First-principles data

Within DFT (PBEsol), ordered In₀.₅Ga₀.₅Sb (P3m1, no. 156) is found to have a frequency of the lowest Γ-point optical mode (negative values denote imaginary frequencies) of 32.04 1/cm. InGa4N5 (R3m) (+3% biaxial strain in the (0001) plane, other dimensions held) was studied in DFT (PBEsol), where its hole effective mass mh* harmonically averaged over directions equals 0.277 mₑ, its strain-induced change in total energy equals 25.82 meV per atom and its avg. in-plane stress (+ = tension) equals 10.40 GPa. Within DFT (PBE), a 2D form of C is found to have a mean in-plane stiffness (2D Young's modulus) of 342.7 N/m. Within DFT (LDA), CoNiIn (P3m1, no. 156) (+3% equibiaxial strain in (0001), other strain components zero) is found to have a density of states within about 0.2 eV of the Fermi energy of 1.222 states/eV per atom, a spin polarization ratio near the Fermi energy of -53.96 % and a largest atomic spin magnetic moment of 1.121 μB. carobbiite (KF) (at 7.5 GPa) was studied in DFT (PBEsol) (remark: doubtful), where its hole effective mass mh* harmonically averaged over directions equals 2.598 mₑ. KLaNBr (R3m) (+1.6% biaxial strain in the (11-20) plane) was studied in AM05, where its volume equals 25.9 Å3/atom. Within DFT (PBEsol), BaTiO₃ (Amm2, no. 38) (+3% uniaxial strain parallel to [010]) is found to have a longest center-to-vertex distance in the Ti coordination polyhedron of 2.254 Å and an average transverse strain of -0.291 %. Within DFT (r2SCAN), ordered Ba₀.₅Ca₀.₅ZrO₃ (I-42m, no. 121) is found to have an E_f of -3.55 eV atom⁻¹. Within SevenNet-0 (machine-learned potential), C15 TaV₂ (Fd-3m, no. 227) (biaxially strained by -1.5% in the (001) plane) is found to have a volume of 15.0 Å3/atom. When unstrained TaV2 (Fd-3m) is measured, the volume is 15.29 Å³/atom (diffraction). BiFeO₃ (R3c, no. 161) (biaxially strained by -1% in the (10-10) plane) was studied in SevenNet-l3i5 (machine-learned potential), where its strain-induced change in total energy equals 1.135 meV per atom and its avg. in-plane stress (+ = tension) equals -1.397 GPa. Within DFT (PBEsol), VSnSe₄ (P2/m, no. 10) (remark: doubtful: it includes the strain energy of another functional's geometry) is found to have an E_f of -0.48 eV atom⁻¹. Within DFT (PBE), LaFeS₃ (Pm-3m, no. 221) is found to have a volume of 19.3 Å3/atom. HfVN₂ (P4/mmm, no. 123) (-3.6% uniaxial strain parallel to [100]) was studied in DFT (LDA) (remark: not the ground state), where its net magnetization equals 0.00 μB per atom. Within MACE-MPA-0 (machine-learned potential), ordered Bi₂PTe₂.₅Se₀.₅ (P3m1, no. 156) (biaxially strained by +1% in the (10-10) plane) is found to have a strain-induced change in total energy of 0.404 meV per atom and an avg. in-plane stress (+ = tension) of 0.409 GPa. Within DFT (PBEsol), ordered InGa₀.₅Al₀.₅S₃ (P-6m2, no. 187) is found to have a volume of 20.6 Å3/atom. Within rigid-ion Morse (force field), low quartz (SiO₂) is found to have a volume of 12.7 Å3/atom. Experiment gives it a volume of 12.55 Å³/atom (diffraction). ordered InP₀.₈₇₅As₀.₁₂₅ (R3, no. 146) (-1.2% uniaxial strain parallel to [0001]) was studied in DFT (r2SCAN), where its average transverse strain equals 0.316 %. Within MACE-MPA-0 (machine-learned potential), Mg2SnSiO6 (R3) (+3% uniaxial strain along [0001]) is found to have a volume of 10.6 Å3/atom. Within HSE06@PBE, Al₃AsSb₂ (Imm2, no. 44) (biaxially strained by +2.4% in the (001) plane) is found to have a calculated electronic band gap of 1.45 eV. A 2D form of BiSbS₃ (-0.75% in-plane uniaxial strain perpendicular to the shortest lattice vector) was studied in DFT (PBEsol) (remark: doubtful), where its conduction band minimum below the vacuum level equals 5.24 eV. A 2D form of TaO₂ was studied in DFT (PBE), where its electronic DOS g(EF) equals 0.719 states/eV per atom. Within EAM (force field), L10 NiFe (P4/mmm, no. 123) (biaxially strained by +3% in the (100) plane) is found to have a volume of 11.8 Å3/atom. Measurements on unstrained NiFe (P4/mmm) find a volume of 11.49 Å³/atom (diffraction). Within DFT (PBEsol), Cs₃ZnCl₅ (I4/mcm, no. 140) (-1.5% uniaxial strain parallel to [110]) is found to have a strain-induced change in total energy of 0.537 meV per atom and a tension-positive uniaxial stress of -0.275 GPa. ordered InSb₀.₈As₀.₂ (R3m, no. 160) was studied in SevenNet-l3i5 (machine-learned potential) (remark: without LO-TO splitting), where its highest phonon wavenumber at q = 0 (without LO–TO splitting) equals 190 1/cm.